First-principles data

Calculations on Li2NbF6 (space group P312, no. 149) with DFT (LDA) yield an electronic DOS in a window of about ±0.2 eV centered on the Fermi energy of 1.335 states/eV per atom. Calculations on Sc2CoAl4Ge2 (space group I4/mmm) (-1.2% biaxial strain in the (100) plane) with DFT-r2SCAN yield an electronic DOS in a window of about ±0.2 eV centered on the Fermi energy of 0.238 states/eV per atom, a strain energy of 3.828 meV atom⁻¹ and a ⟨σ∥⟩ (tension positive) of -3.121 GPa. Calculations on TaZnAl2 (space group I4/mmm, no. 139) with DFT-PBEsol yield a ΔHf of -0.2 eV per atom. Calculations on Ba2PtNiO6 (space group R-3, no. 148) (on the lattice of Sr2PtNiO6) with AM05 yield an electronic DOS in a window of about ±0.2 eV centered on the Fermi energy of 0.865 states/eV per atom, a spin polarization near EF of -13.23 % and a largest single-site spin moment (m_max) of 0.576 μ_B. With DFT-PBEsol, we obtain for YS (space group P63/mmc, no. 194) (started as wurtzite) a mean atomic volume of 25 Å^3/atom. Measurements on YS (Fm-3m) find a volume of 20.65 Å³/atom (diffraction). With DFT-r2SCAN, we obtain for AlBAs2 (space group Cm, no. 8) an a of 12.88 Å, a unit-cell parameter b of 7.473 Å, a unit cell dimension c of 6.408 Å, a mass density of 4.272 g/cc, a ⟨dNN⟩ of 2.196 Å and a β angle of the conventional unit cell of 108.9 °. Calculations on GdPd2Si2 (space group I4/mmm, no. 139) (-4.5% uniaxial strain along [001]) with HSE03 yield an electronic DOS in a window of about ±0.2 eV centered on the Fermi energy of 0.339 states/eV per atom, a spin polarization near EF of -1.77 % and a largest single-site spin moment (m_max) of 7.107 μ_B. Calculations on ScInAl2N4 (space group P4/mmm, no. 123) with DFT-HSE06 yield a theoretical band gap Eg of 2.6 eV. Calculations on LaZn2GeP (space group Cmcm, no. 63) with DFT-r2SCAN yield an electronic DOS in a window of about ±0.2 eV centered on the Fermi energy of 0.206 states/eV per atom. With DFT-r2SCAN, we obtain for BiGaTe3 (space group R3m) a mass density of 7.381 g/cc, a ⟨dNN⟩ of 3.015 Å, an a of 4.258 Å, a unit cell dimension c of 28.44 Å and an average distance from the Ga site to its 6 nearest neighbors of 2.961 Å. With rVV10, we obtain for C8H10 (space group P21/c) (at 1 GPa) an electron effective mass of 1.92 m_0. Calculations on Mn2AgSnS4 (space group I-4, no. 82) with DFT-PBEsol yield a ΔHf of -0.4 eV per atom. With DFT-r2SCAN, we obtain for Sc2Sb4O8BrCl (space group I4/mmm) an incompressibility of 89 GPa. Calculations on PdAu2Al4 (space group R-3m, no. 166) with optB88-vdW (remark: doubtful: it includes the strain energy of another functional's geometry) yield a ΔHf of -0.5 eV per atom. With DFT-PBEsol, we obtain for Fe2P-type Pt2Ge (space group P-62m, no. 189) an electronic DOS in a window of about ±0.2 eV centered on the Fermi energy of 0.227 states/eV per atom, a Hill shear modulus of 39.82 GPa, a polycrystalline Young's modulus (Hill) of 112.2 GPa, a single-crystal elastic constant C11 of 248.2 GPa, a single-crystal elastic constant C12 of 193.8 GPa and a single-crystal elastic constant C13 of 189.5 GPa. With r2SCAN+rVV10, we obtain for Ti2MnFeIr2Al2 (space group P-4m2, no. 115) (remark: doubtful) a single-crystal elastic constant C44 of 137.5 GPa, an element-resolved orbital moment for the most magnetic element of 0.055 μ_B, an isotropic Poisson ratio (VRH) of 0.312, a longitudinal sound velocity vl (polycrystalline) of 5.233 km s⁻¹, a transverse elastic wave velocity in the polycrystal of 2.736 km s⁻¹ and a Debye temperature derived from elastic moduli of 379.8 K.